* YWO4 [Cmmm]: hybrid DFT (HSE06) maximum absolute local magnetic moment on W (atomic-sphere integration) 0.42 μ_B
* CaCo3Si4O12 [P1]: hybrid DFT (HSE06) maximum absolute local magnetic moment on Co (atomic-sphere integration) 2.64 μ_B
* Zn2CoO4 [P4122]: hybrid DFT (HSE06) maximum absolute local magnetic moment on Co (atomic-sphere integration) 1.02 μ_B
* Na2Co2TeO6 [C2/m]: hybrid DFT (HSE06) maximum absolute local magnetic moment on Co (atomic-sphere integration) 2.62 μ_B; vs measured: ordered moment = 1.83 μB (for Co, 1.6 K, neutron powder diffraction)
* SrMn2(PO4)2 [P-1]: hybrid DFT (HSE06) maximum absolute local magnetic moment on Mn (atomic-sphere integration) 4.23 μ_B
* Rb3Ru2O8 [R-3m]: hybrid DFT (HSE06) maximum absolute local magnetic moment on Ru (atomic-sphere integration) 0.62 μ_B, maximum absolute local magnetic moment on O (atomic-sphere integration) 0.14 μ_B
* Zn3Fe9(PO4)8 [P-1]: hybrid DFT (HSE06) maximum absolute local magnetic moment on Fe (atomic-sphere integration) 3.49 μ_B
* RbAgCoCl4 [P21/m]: hybrid DFT (HSE06) maximum absolute local magnetic moment on Co (atomic-sphere integration) 2.58 μ_B
* Mg3TcN4 [Pmn21]: hybrid DFT (HSE06) maximum absolute local magnetic moment on Tc (atomic-sphere integration) 0.47 μ_B
* Li2AgHgF6 [P1]: hybrid DFT (HSE06) maximum absolute local magnetic moment on Ag (atomic-sphere integration) 0.62 μ_B
* CoV2O6·2H2O [Pnma]: hybrid DFT (HSE06) maximum absolute local magnetic moment on Co (atomic-sphere integration) 2.63 μ_B
* TlCr2Cl6 [P21/m]: hybrid DFT (HSE06) maximum absolute local magnetic moment on Cr (atomic-sphere integration) 3.15 μ_B
* Ba2SrF8 [C2/m]: hybrid DFT (HSE06) maximum absolute local magnetic moment on F (atomic-sphere integration) 0.57 μ_B
* MoF5 (molybdenum pentafluoride) [Pbcm]: hybrid DFT (HSE06) maximum absolute local magnetic moment on Mo (atomic-sphere integration) 0.48 μ_B
* MgMnV4O12 [C2]: hybrid DFT (HSE06) maximum absolute local magnetic moment on Mn (atomic-sphere integration) 4.16 μ_B
* MnMo2F12 [P-1]: hybrid DFT (HSE06) maximum absolute local magnetic moment on Mn (atomic-sphere integration) 4.24 μ_B, maximum absolute local magnetic moment on Mo (atomic-sphere integration) 0.50 μ_B
* MgVSi2O6 [C2/c]: hybrid DFT (HSE06) maximum absolute local magnetic moment on V (atomic-sphere integration) 2.27 μ_B
* Na2CeYO4 [P2/m]: hybrid DFT (HSE06) maximum absolute local magnetic moment on Ce (atomic-sphere integration) 0.92 μ_B
* CaV3O6 [P42/nmc]: hybrid DFT (HSE06) maximum absolute local magnetic moment on V (atomic-sphere integration) 1.58 μ_B
* BaDy2NiO5 [Immm]: hybrid DFT (HSE06) (remark: 4f moments left out) maximum absolute local magnetic moment on Ni (atomic-sphere integration) 1.63 μ_B
* TlFe2SnCl8 [P1]: hybrid DFT (HSE06) maximum absolute local magnetic moment on Fe (atomic-sphere integration) 3.91 μ_B, maximum absolute local magnetic moment on Cl (atomic-sphere integration) 0.16 μ_B
* KCuRu2O8 [R-3]: hybrid DFT (HSE06) maximum absolute local magnetic moment on Cu (atomic-sphere integration) 0.80 μ_B, maximum absolute local magnetic moment on Ru (atomic-sphere integration) 0.66 μ_B, maximum absolute local magnetic moment on O (atomic-sphere integration) 0.14 μ_B
* VO2 [Cc]: hybrid DFT (HSE06) maximum absolute local magnetic moment on V (atomic-sphere integration) 0.80 μ_B
* Ni2AlO4 [Imma]: hybrid DFT (HSE06) maximum absolute local magnetic moment on Ni (atomic-sphere integration) 1.66 μ_B